Computed values

Within r2SCAN+rVV10, Rb₃AcBr₆ (P2₁/c, No. 14) is found to have a volume of 40.8 Å3/atom.

CdZnAsCl (R3m, No. 160) was studied in r2SCAN+rVV10, where its volume equals 25.5 Å3/atom.

Within r2SCAN, Y2Ni4RhAs3 (P-4m2) is found to have a volume of 15.6 Å3/atom.

Within r2SCAN+U+rVV10, RbPuTiBr₆ (Cc, No. 9) is found to have a volume of 36.5 Å3/atom.

Within r2SCAN, Chevrel-phase NdMo₆S₈ is found to have a volume of 18.6 Å3/atom.

Within r2SCAN, SrAu5Al (I-4m2) is found to have a volume of 19.6 Å3/atom.

VMo2S4 (C2/c) was studied in r2SCAN, where its volume equals 16.6 Å3/atom. Experimentally, VMo2S4 (C2/m) has a volume of 16.03 Å³/atom (diffraction).

Within r2SCAN+rVV10, Ba₅Bi₂AsO (Cmc2₁, No. 36) is found to have a volume of 39.5 Å3/atom.

Within r2SCAN, Rb₇Au₄H (C2/m, No. 12) is found to have a volume of 39.4 Å3/atom.

AgNpBr₆ (C2/m, No. 12) was studied in r2SCAN+rVV10, where its volume equals 31.4 Å3/atom.

Within r2SCAN, Y₂PdPt₃Ga₂ (P3m1, No. 156) is found to have a volume of 18.6 Å3/atom.

Within r2SCAN+rVV10, KLiRuCl₆ (P3̄1c, No. 163) is found to have a volume of 25.8 Å3/atom.